DFT results

## Ba2STe (R-3m)
PET-OMAD-S (machine-learned potential) results
volume: 36.5 Å³/atom

## CrB2 (P63/mmc)
r2SCAN meta-GGA results
volume: 7.7 Å³/atom
measured: CrB2 (P6/mmm): volume = 7.82 Å³/atom (diffraction)

## K4SiGeAs4 (I222, #23)
r2SCAN meta-GGA results
volume: 30.3 Å³/atom

## AgGaSe2 (P-4m2)
r2SCAN meta-GGA results
volume: 24.8 Å³/atom
measured: AgGaSe2 (I-42d): volume = 24.26 Å³/atom (diffraction)

## InB4N5 (Imm2), at 3 GPa
GFN1-xTB (tight binding) results
remark: doubtful: it relaxed to a cell whose proportions differ from the given one's by over 8%
volume: 7.7 Å³/atom

## Na2YSbO4 (P2/m, #10)
vdW-DF2 results
volume: 14.9 Å³/atom

## BaGaAlS4 (P4/nbm)
r2SCAN meta-GGA results
volume: 26.0 Å³/atom

## intermetallic ZrTiCu (P4/nmm, #129)
r2SCAN meta-GGA results
volume: 17.1 Å³/atom

## 3R-tungsten disulfide (R3m, #160), +1.2% biaxial strain in the (0001) plane
PET-MAD-S 1.6+D3(BJ) (machine-learned potential) results
volume: 18.2 Å³/atom
measured: unstrained WS2 (R3m): volume = 17.74 Å³/atom (diffraction)

## MgNiGa (I4mm)
DFT-LDA results
volume: 13.9 Å³/atom

## rock-salt CdS (Fm-3m), -0.5% uniaxial strain along [111]
PBEsol+D3(BJ) results
volume: 18.9 Å³/atom
measured: unstrained CdS (F-43m): volume = 24.81 Å³/atom (diffraction)

## intermetallic Nb11Os (Immm, #71)
HSE06 hybrid DFT results
volume: 17.4 Å³/atom